Calculated properties

At the BKS (force field) level, SiO2 in P6422 (-1.6% biaxial strain in the (0001) plane) shows an E_strained − E_unstrained of 3.489 meV atom⁻¹ and a mean in-plane stress σ∥ (positive = tensile) of -2.528 GPa.
At the DFT-PBE level, Ge3Si in P63mc (remark: without LO-TO splitting) shows a highest Γ-point phonon frequency of 385 1/cm.
At the DFT (r2SCAN) level, MnCsSb in P4/nmm shows a Voigt–Reuss–Hill shear modulus of 13.31 GPa, a Hill Young's modulus EH of 32.56 GPa, a largest atomic spin magnetic moment of 4.252 μB, a VRH Poisson's ratio of 0.223 and a longitudinal wave speed cL in a polycrystal of 2.743 km s⁻¹. In the lab, it shows an ordered moment of 4.31 μB (powder, for Mn, 10 K, neutron diffraction).
At the SevenNet-l3i5 (machine-learned potential) level, Ge6S3Se2Te in P4/mmm shows a heat of formation of -0.14 eV/atom.
According to DFT-PBEsol, TiPt4Te6Se4 in P3m1 (+2.4% biaxial strain in the (0001) plane) has a calculated band gap Eg of 0.00 eV.
According to DFT-PBEsol, cubic diamond (C) has a Voigt–Reuss–Hill shear modulus of 528.6 GPa, a Hill Young's modulus EH of 1139 GPa, an elastic modulus C11 of 1069 GPa, an elastic modulus C12 of 138.9 GPa and an elastic modulus C44 of 575.8 GPa. In experiments on it, the shear modulus is 535.7 GPa (diamond, 298 K, isotropic average), the Young's modulus is 1000 GPa (diamond, type IIa), the C11 is 1100 GPa (diamond, single crystal, adiabatic), the C12 is 125.2 GPa (diamond) and the C44 is 550 GPa (diamond).
According to PBE0@PBE, MgSn3O4 in Amm2 (+1.6% biaxial strain in the (001) plane, other dimensions held) has a calculated band gap Eg of 2.31 eV.
At the DFT-PBE level, Ni5Pt in Cmmm (+1% uniaxial strain along [001]) shows a near-Fermi-level density of states (DOS, window half-width ≈ 0.2 eV) of 1.646 states/eV per atom, a spin polarization ratio near the Fermi energy of -75.46 %, a largest atomic spin magnetic moment of 0.686 μB, an E_strained − E_unstrained of 0.526 meV atom⁻¹ and an axial stress under uniaxial loading (tensile positive) of 1.627 GPa.
According to DFT-PBEsol, Ga2NAs in P3m1 (remark: without LO-TO splitting) has a highest Γ-point phonon frequency of 549 1/cm.
At the GLLB-SC level, HfNBr in Pmmn (at 8 GPa) shows a calculated band gap Eg of 3.70 eV.
According to DFT-PBE, CaLu2S4 in Fd-3m has a heat of formation of -2.06 eV/atom.
According to PBE+D2, t-Se (at 1.5 GPa) (remark: doubtful: it includes the strain energy of another functional's geometry) has a ΔH relative to P3121 of -0.03 meV atom⁻¹.
At the RPBE level, SnSi7C8 in P3m1 (-1.6% biaxial strain in the (0001) plane) shows a calculated band gap Eg of 0.67 eV.
According to DFT-PBEsol, AlGa4InP6 in R3 (-2% biaxial strain in the (0001) plane) (remark: without LO-TO splitting) has a highest Γ-point phonon frequency of 457 1/cm.
According to DFT-PBEsol, MgSiAs2 in R-3m has a length of lattice vector a of 3.626 Å, a lattice parameter c of 19.67 Å, a density of 4.498 g/cc, an avg. NN distance rNN of 2.598 Å, a minimum first-shell coordination distance d_min of Mg of 2.798 Å and a distance from magnesium to the furthest atom in its first coordination sphere of 2.798 Å.
According to DFT (r2SCAN), orthorhombic PtSi in Pnma has a K0 of 190 GPa.
At the SevenNet-0 (machine-learned potential) level, Al2O2Se in I4/mmm shows a lowest zone-center optical phonon frequency (negative if imaginary) of -136.3 1/cm.
At the DFT-PBE level, ordered ZnTe0.5Se0.5 in P-4m2 (+1% biaxial strain in the (100) plane, other dimensions held) (remark: without LO-TO splitting) shows a highest Γ-point phonon frequency of 177 1/cm.
At the DFT-PBE level, Mg3ZnSi2O8 in R-3m shows a volume per atom of 9.7 Å³/atom.
According to r2SCAN+rVV10, NbTaS2Te2 in P3m1 (remark: doubtful: it includes the strain energy of another functional's geometry) has a heat of formation of -0.84 eV/atom.
At the DFT-PBE level, Al8CoY2 in P4/mmm (at 15 GPa) shows a calculated band gap Eg of 0.00 eV.
According to DFT-PBE, Fe2Mn in P-3m1 (-1.5% biaxial strain in the (0001) plane) has a lowest zone-center optical phonon frequency (negative if imaginary) of 152.8 1/cm.
According to DFT-PBE, ordered Hf0.5Zr0.5C in R-3m has a heat of formation of -0.96 eV/atom.
At the DFT-PBE level, rock-salt MgO (remark: without LO-TO splitting) shows a highest Γ-point phonon frequency of 373 1/cm. In the lab, MgO (Fm-3m) shows a highest zone-centre phonon of 396 cm⁻¹ (rocksalt, single crystal, 300 K, infrared spectroscopic ellipsometry).
According to DFT-PBE, NbHf2O6 in P-3m1 (-2.4% uniaxial strain along [0001]) has a volume per atom of 10.7 Å³/atom.
According to LAK, zinc-blende AlAs in F-43m (-1% biaxial strain in the (001) plane) has a volume per atom of 23.3 Å³/atom. Experiment gives unstrained AlAs (F-43m) a volume of 22.67 Å³/atom (diffraction).
At the DFT-PBE level, Y3Si2Br in P-3m1 shows a near-Fermi-level density of states (DOS, window half-width ≈ 0.2 eV) of 0.324 states/eV per atom.
At the PET-OMat-S (machine-learned potential) level, ordered Sn0.2Si0.3Ge0.5 in R3m (-2.25% biaxial strain in the (11-20) plane) shows a volume per atom of 24.2 Å³/atom.
According to DFT-PBE, MoTi2HfN4 in P3m1 (at 1.5 GPa) has a volume per atom of 10.2 Å³/atom.
According to DFT-PBEsol, α-V2O5 (-0.5% biaxial strain in the (100) plane) has a directionally averaged hole effective mass (harmonic mean) of 2.797 m₀, an E_strained − E_unstrained of 0.313 meV atom⁻¹ and a mean in-plane stress σ∥ (positive = tensile) of -0.589 GPa.
According to DFT-PBEsol, GaAlSb2 in P3m1 has a volume per atom of 28.9 Å³/atom.
At the DFT-PBE level, rock-salt PbSe in Fm-3m shows a calculated band gap Eg of 0.24 eV. Experimentally, PbSe (Fm-3m) has a band gap of 0.26 eV (NaCl type, at L).